Calculated properties

cubic Ru3NiSi8 in Pm-3m, No. 221 / LDA / compression modulus: 180 GPa
TiAlNb5Ru7 in Amm2 / PET-OMat-S (machine-learned potential) (remark: without LO-TO splitting) / highest optical phonon frequency at Γ: 322 cm-1
trigonal BiSnCuAu in P3m1, No. 156 / PBE / volume: 22.9 Å3/atom
cubic GeTe in F-43m, No. 216 / CHGNet 0.3.0 (machine-learned potential) / E − E_rocksalt: 161.6 meV atom⁻¹
trigonal TiHfS4 in P-3m1, No. 164, -1% equibiaxial strain in (0001) / PET-OMat-S+D3(BJ) (machine-learned potential) / min. optical phonon freq. at Γ (imag. as negative): 35.40 cm-1
tetragonal Si2CGe in I-42d, No. 122, -0.75% equibiaxial strain in (100) / PBEsol / volume: 14.8 Å3/atom
monoclinic Pt2Pd2GeSi3 in Pm, No. 6 / vdW-DF-cx / DOS within ~0.2 eV of E_F: 0.285 states/eV per atom
monoclinic Zn4ZrSrSb4 in P2/m, No. 10 / PET-OMat-S (machine-learned potential) / ΔH_f: -0.26 eV per atom
orthorhombic TaSi in Cmmm, No. 65 / PBEsol / density: 11.28 g/cc / average nearest-neighbor distance: 2.580 angstrom / unit cell dimension a: 3.532 angstrom / unit-cell edge length b: 4.635 angstrom / lattice parameter c: 3.760 angstrom / Ta-site bond length averaged over the 12 nearest neighbours: 2.826 angstrom
GaAl5P3As3 in P3m1, -2% biaxial strain in the (0001) plane / PBEsol+D3(BJ) / m_h* (harmonic average over directions): 0.307 m0 / E_strain: 9.809 meV atom⁻¹ / mean in-plane stress (negative in compression): -3.764 GPa
trigonal Cd2MgSeTe2 in P3m1, No. 156 / GLLB-SC / m_h* (harmonic average over directions): 0.290 m0
AlVTe4, sheet / HSE06 / total magnetic moment per atom: 0.01 μ_B/atom
wurtzite ZnSe in P6_3mc, No. 186, -1.5% equibiaxial strain in (0001) / LDA / m_h* (harmonic average over directions): 0.236 m0 [measured: unstrained ZnSe (F-43m): hole mass = 0.6 m_e (density-of-states)]
W2Si3C5 in I-4m2, -1% biaxial strain in the (001) plane / r2SCAN / volume: 11.3 Å3/atom
orthorhombic BiOF in Fddd, No. 70 / PBEsol / volume: 15.4 Å3/atom [measured: BiOF (P4/nmm): volume = 14.57 Å³/atom (diffraction)]
rhombohedral Mn4ZnFe3O12 in R-3, No. 148 / PBE+U / maximum spin magnetic moment on a single atom: 4.700 μ_B